formula; symmetry; case; functional; calculated band gap [eV]; measured
Pb5Ge11; No. 156; -; DFT-LDA; 0.0; -
TiGeSi2N4O2; No. 1; +2% uniaxial strain along [010]; DFT-LDA; 2.4; -
perovskite potassium trifluoronickelate; -; +3% biaxial strain in the (001) plane; r2SCAN meta-GGA; 3.1; unstrained KNiF3 (cubic perovskite, Pm-3m): band gap 6.2 eV (approximate value)
RuPtGeSi; No. 99; -; DFT (PBEsol); 0.0; -
HfZrSiGe; No. 25; -; BLYP; 0.0; -
FeCaOS; No. 36; -0.5% biaxial strain in the (001) plane; vdW-DF-cx; 0.0; unstrained FeCaOS (polar hexagonal layered, CaZnOS type, P63mc): band gap 1.43 eV (powder, diffuse reflectance UV-visible spectroscopy)
Ga2NAs; No. 156; -; HSE03; 0.0; -
ScIn2GaO6; R3; -3.6% biaxial strain in the (0001) plane; HSE06 hybrid DFT; 4.0; -
SnSi5; No. 156; +2.4% biaxial strain in the (0001) plane, other dimensions held; DFT (PBEsol); 0.2; -
CuAl; No. 187; -; DFT (PBE); 0.0; CuAl (body-centered orthorhombic): band gap 0 eV (metallic, no gap)
AlAuMn2; No. 47; +1.5% biaxial strain in the (001) plane, other dimensions held; DFT (PBE); 0.0; -
AgMo; No. 65; +2% biaxial strain in the (100) plane, other dimensions held; DFT (PBEsol); 0.0; -
ZrHf2Ge2O10; No. 160; -; mBJ; 2.9; -
NbTi3; No. 44; -3% biaxial strain in the (100) plane; DFT (PBEsol); 0.0; unstrained NbTi3 (phase not stated): band gap 0 eV (a metal, no gap)
Al3Ti3C5; No. 194; -; DFT (PBE); 0.0; -
NbVO4; No. 115; on the lattice of AlNbO4; DFT (PBEsol); 0.0; -
H2HfWO6; No. 148; -; GW (G₀W₀@PBEsol); 3.2; -
scandium orthoniobate; No. 115; on the lattice of YNbO4; PBE0; 4.0; unstrained ScNbO4 (monoclinic wolframite-type, P2/c): band gap 4.8 eV (powder, UV-vis diffuse reflectance)
manganese copper nitride; No. 115; -; DFT (PBEsol); 0.0; -
Zn2SbI; No. 156; -; PBE+D3(BJ); 0.0; -
Hg6HfMg; No. 187; -1.5% uniaxial strain along [0001]; DFT (PBE); 0.0; -
Pb3SeO6; Cmcm; at 1.5 GPa; HSE06@PBE; 3.1; -
Sn2HgAu9; No. 5; -; DFT-LDA; 0.0; -
SnZr2TaSe3S5; No. 156; on the lattice of TaMo2SnSe3S5; r2SCAN meta-GGA; 0.0; -